Computed values

Crystal	Symmetry	Case	observed	Functional	Remark	Result
MgCdSSe (112̄0)	R3m, no. 160	d_slab = 6.2 Å	-	MACE-MPA-0 (machine-learned potential)	-	γ_surf 0.41 J m-2
InGa3As4	Amm2	Zn substituting for In, 1 in 4	In0.25Ga0.75As (alloy, F-43m): band gap 1.18 eV (film, strained on GaAs, optical measurement)	r2SCAN+rVV10	-	calculated largest energy gap near the Fermi level 0.508 eV; calculated electronic gap between occupied and empty levels 0.000 eV
InAlO3	P63/mmc	neutral O vacancy (3-fold site), 30-atom cell, from the pure elements	-	PBE+D3(BJ)	doubtful: it includes the strain energy of another functional's geometry	E_f 6.35 eV
InGa₂Sb₃ (100)	I4̄m2, no. 119	d_slab = 6.6 Å	-	DFT-r2SCAN	-	ionization potential 4.72 eV
InPb (010)	C2/m, no. 12	d_slab = 13.7 Å	-	WC	doubtful: it includes the strain energy of another functional's geometry	γ_surf 0.47 J m-2
Ga₃Al₂NP₄	Cm, no. 8	neutral N on the Al site (next to 4 P), 30-atom cell, μi = μi(pure element)	-	WC	doubtful: it includes the strain energy of another functional's geometry	E_f 3.47 eV
SbNbN₂Cl₂	R3m, no. 160	-	-	PBE+D3(BJ)	-	heat of formation -0.65 eV/atom
Ga₄TeSe₃	P3m1, no. 156	Br dopant on a Se site (site 2 of 3), 1 out of 12	-	r2SCAN+SOC	doubtful: it includes the strain energy of another functional's geometry	substitution energy 1.21 eV
AgInSe₂	P4/nmm, no. 129	-	AgInSe2 (I-42d): volume 27.00 Å³/atom (diffraction)	DFT-PBEsol	-	cell volume per atom 21.9 Å³/atom
YMn₆Sn₄Ge₂	P6/mmm, no. 191	-	saturation moment per atom 0.9846 μB (hexagonal, Ge on 2c, single crystal, 1.8 K, DC magnetization)	DFT-r2SCAN	-	net magnetic moment μ 1.30 Bohr magnetons per atom
WMo3S8	Pm	sheet, 2 layers	-	DFT-r2SCAN	-	calculated minimum vertical band gap 1.625 eV
W2Se3Te	P3m1	neutral Se vacancy (site 3 of 3), 24-atom cell, from the pure elements	-	PET-OMat-S (machine-learned potential)	doubtful: it includes the strain energy of another functional's geometry	E_f 3.16 eV